Computed values

## BaNdON (space group P4/nmm, tetragonal)
r2SCAN results
bulk modulus K: 76 GPa

## RhZr2Te6 (space group R-3m, rhombohedral)
r2SCAN results
mass per unit volume: 6.38 g/cc
cohesion energy: 4.21 eV/atom
density of states at the Fermi energy: 0.432 per eV per atom

## Ti15Sn4WO40 (space group P1)
r2SCAN results
electron effective mass in the lightest direction: 1.15 mₑ
electron effective mass in the heaviest direction: 8.38 mₑ
CB to CB+1 separation ΔE at the CBM k-point: 0.18 eV
minimum energy separation to the next conduction band for states near the CBM: 0.06 eV
energy of the lowest opposite-spin conduction state above the conduction band minimum: 0.00 eV
hole effective mass in the lightest direction: 12.97 mₑ

## Ba8Sr7Y9Al8O39N (space group Pm, monoclinic)
PBE0 results
calculated SOC-corrected band gap: 4.77 eV
mass per unit volume: 5.52 g/cc
energy above the convex hull of competing phases: 67 meV/atom

## Zr3O5(SO3) (space group P21/c)
r2SCAN results
net magnetization: 0.0 μB/atom

## Ba3Pt2 (space group R-3)
r²SCAN+rVV10 results
net magnetization: 0.0 μB/atom

## CuGa2O2(PO4) (space group C2, monoclinic), (110) facet
r2SCAN results
specific surface energy: 0.9 J/m²

## Bi4Ta2O11 (space group P-1)
HSE06 results
E_f: -1.9 eV/atom

## ordered Zn7In0.5Ga1.5O10 (space group P2/m, monoclinic)
r2SCAN results
mass per unit volume: 5.89 g/cc
energy above the convex hull of competing phases: 19 meV/atom
cohesion energy: 4.06 eV/atom

## CaZn2P2 (space group P-3m1, trigonal)
r2SCAN results
G: 50 GPa
Young modulus: 123 GPa

## zinc pyrophosphate (space group C2/c, monoclinic)
HSE06 results
cell volume per atom: 11 Å³ per atom
measured: volume = 10.96 Å³/atom (diffraction)

## Bi12BO20 (space group I23, cubic)
r2SCAN results
net magnetization: 0.0 μB/atom